With r2SCAN+U+rVV10, we obtain for Cu$_2$V$_4$O$_{11}$ (C2/m, No. 12) a formation energy of -2.0 eV/atom.

Calculations on wurtzite-derived Zn$_3$MoN$_4$ with r2SCANh yield a formation energy of -0.4 eV/atom.

With DFT-r2SCAN, we obtain for B2 MnNi (Pm-3m) a formation energy of -0.3 eV/atom.

With r2SCAN+rVV10, we obtain for Cu2SnS3 (Cc) a formation energy of -0.4 eV/atom. In experiments on Cu2SnS3 (Cc), the formation enthalpy is -263.8 kJ/mol (powder, measured enthalpy of 2CuS + SnS reaction).

Calculations on Ca$_7$Cd$_4$Sb$_4$Te$_5$ (R$\bar{3}$m, No. 166) with r2SCAN+rVV10 yield a formation energy of -1.2 eV/atom.

Calculations on NbNi$_2$ (Immm, No. 71) with DFT-r2SCAN yield a formation energy of -0.2 eV/atom.

Calculations on TaFeAl (Cmcm, No. 63) with DFT-r2SCAN yield a formation energy of -0.3 eV/atom.

Calculations on Ta$_3$Ge (P4/nmm, No. 129) with DFT-r2SCAN yield a formation energy of -0.1 eV/atom.

With r2SCAN+rVV10, we obtain for BaSr2La3Te6 (P4/mmm) a formation energy of -1.9 eV/atom.

With DFT-r2SCAN, we obtain for Ag$_6$Re$_2$O$_8$TeS (P2$_1$, No. 4) a formation energy of -0.9 eV/atom.

With DFT-r2SCAN, we obtain for Ag$_2$BiCu$_4$O$_8$ (P2/m, No. 10) a formation energy of -0.6 eV/atom.

Calculations on AgSc$_3$S$_4$Cl$_2$ (C2/m, No. 12) with DFT-r2SCAN yield a formation energy of -1.9 eV/atom.

Calculations on Li$_9$MoN$_5$ (I$\bar{4}$, No. 82) with DFT-r2SCAN yield a formation energy of -0.7 eV/atom.

Calculations on W7Tc5Zn2Si22H (Cm) (no spin) with DFT-r2SCAN yield a formation energy of -0.3 eV/atom.

Calculations on Sr$_2$CdS$_3$ (Pnma, No. 62) with r2SCAN+rVV10 yield a formation energy of -1.9 eV/atom.

With r2SCAN+rVV10, we obtain for HgNb7S16 (P2/c) a formation energy of -1.0 eV/atom.